Calculated properties

Sr2TeF2 in P-3m1
functional: G0W0@r2SCAN
computed difference between the direct and fundamental G0W0 band gaps without excitonic effects: 0.02 eV

tetragonal Ga2RuMn in P4/mmm, #123
functional: PBEsol+DMFT at 600 K with a fixed double counting, paramagnetic
Eg (DMFT, paramagnetic): 0.0 eV
largest instantaneous local magnetic moment along one axis from DMFT: 3.10 μ_B
maximum persistent local magnetic moment along one axis in the paramagnetic state (DMFT): 2.77 μ_B

rhombohedral Ga2Hg3S6 in R3, #146
functional: r2SCAN+rVV10
mean linear thermal expansion coefficient at room temperature within the full quasi-harmonic approximation (r2SCAN): 8.5 ppm/K
absolute ratio of negative- to positive-Grüneisen mode contributions to thermal expansion at room temperature, calculated with r²SCAN: 19 %

FeCoB in Fmmm, (113) surface
functional: r2SCAN
electron work function: 4.73 eV

hexagonal SnZnTi6 in P-6m2, #187
functional: r2SCAN
shear modulus: 43 GPa
E: 115 GPa

perovskite RhTbO3(001) surface
functional: r2SCAN+U
surface energy γ: 1.88 J/m²

rhombohedral BiScB2O6 in R-3, #148
functional: the RPA on a reaction (on r2SCAN's orbitals)
RPA average voltage vs. Li down to 1.5 V: 2.49 V

4H-MnBaO3
functional: r2SCAN+U
bulk modulus B: 132 GPa

tetragonal In2CdNd(100) surface in P4/mmm, #123
functional: r2SCAN
surface energy γ: 0.92 J/m²

orthorhombic CdBa2Te3 in Pnma, #62
functional: HSE06
computed band-gap energy: 2.17 eV

rhombohedral SrNi2As2O8 in R-3, #148
functional: derived from the RPA on the spins' coupling (on r2SCAN+U's orbitals)
remark: too small to rank the orders
absolute total-energy difference between ferromagnetic order and the most favorable alternative spin ordering in the random-phase approximation: 3.3 meV per magnetic atom

orthorhombic RhMnSi in Pnma, #62
functional: r2SCAN
enthalpy of formation: -0.72 eV atom⁻¹

CoNb2(P2O7)3 in P21/c
functional: r2SCAN+U
bulk modulus B: 38 GPa

orthorhombic BiZr5(010) surface in Cmmm, #65
functional: r2SCAN
surface energy γ: 1.13 J/m²

tetragonal PbErH(100) surface in P4/nmm, #129
functional: r2SCAN+rVV10
surface energy γ: 0.90 J/m²

triclinic Fe8O9 in P-1, #2
functional: r2SCAN+U
site magnetic moment (max.): 3.95 μ_B
magnetisation μ0M: 0.00 T
energy of the lowest non-ferromagnetic order relative to the ferromagnetic state: -49 meV per magnetic atom

antiperovskite La3InN in Pm-3m
functional: r2SCAN
volume: 27.2 Å³ per atom
observed: volume 26.96 Å³/atom (diffraction)

gamma′-Fe4N in Pm-3m, #221
functional: r2SCAN
shear modulus: 20 GPa
E: 58 GPa
observed: Young's modulus 159 GPa (γ')

orthorhombic GaSr2N in Cmcm, #63
functional: r2SCAN
shear modulus: 21 GPa
E: 53 GPa

monoclinic FeMnY2O6 in P21/c, #14
functional: r2SCAN
net spin moment: 0.40 μB per atom

cubic RuVTa2 in Fm-3m, #225
functional: r2SCAN
site magnetic moment (max.): 0.90 μ_B
magnetisation μ0M: 0.15 T
Fermi-level spin polarization magnitude: 78 %
energy of the lowest non-ferromagnetic order relative to the ferromagnetic state: 24 meV per magnetic atom

tetragonal Al2Ba2CsF11 in I4/mmm, #139
functional: GW (G0W0@HSE06)
computed band-gap energy: 12.32 eV

hexagonal Ca5P3H in P63/mcm, #193, ion: H, by: vacancy, directions: 1
functional: r2SCAN+rVV10 (on a learned potential's structures, which DFT didn't relax again where its forces were small, with any size correction from that potential's own relaxations)
H vacancy migration barrier along the lowest-energy path: 0.42 eV

alpha-quartz BeF2 in P3121, #152
functional: r2SCAN
net spin moment: 0.00 μB per atom

cubic Co6La12Ge in Im-3, #204
functional: r2SCAN
mass density: 6.71 g cm⁻³
energy relative to competing phases: 93 meV/atom
atomisation energy per atom: 4.26 eV atom⁻¹
electronic DOS g(EF): 0.64 per eV per atom

hexagonal Mn5Si3 in P63/mcm, #193
functional: r2SCAN
site magnetic moment (max.): 3.26 μ_B
magnetisation μ0M: 1.62 T
Fermi-level spin polarization magnitude: 8 %
energy of the lowest non-ferromagnetic order relative to the ferromagnetic state: 89 meV per magnetic atom
observed: ordered moment 2.3 μB (for Mn, the largest of the sites' moments)

orthorhombic Ga6Fe6Hf in Immm, #71
functional: r2SCAN
site magnetic moment (max.): 2.53 μ_B
magnetisation μ0M: 0.899 T
Fermi-level spin polarization magnitude: 42 %
energy of the lowest non-ferromagnetic order relative to the ferromagnetic state: 28 meV per magnetic atom

hexagonal GaY3N2 in P63/mmc, #194
functional: r2SCAN
bulk modulus B: 113 GPa

rhombohedral InZnPS in R3m, #160
functional: HSE06
computed minimum vertical gap between the valence and conduction bands: 1.70 eV

trigonal Nb2FeBa3O9 in P-3m1, #164
functional: r2SCAN
volume: 13.7 Å³ per atom

hexagonal Bi3CuZr5 in P63/mcm, #193
functional: r2SCAN
volume: 21.9 Å³ per atom
observed: volume 22.81 Å³/atom (293 K, diffraction)

DyGaO3 in Pnma, (001) surface
functional: r2SCAN+U
surface energy γ: 1.59 J/m²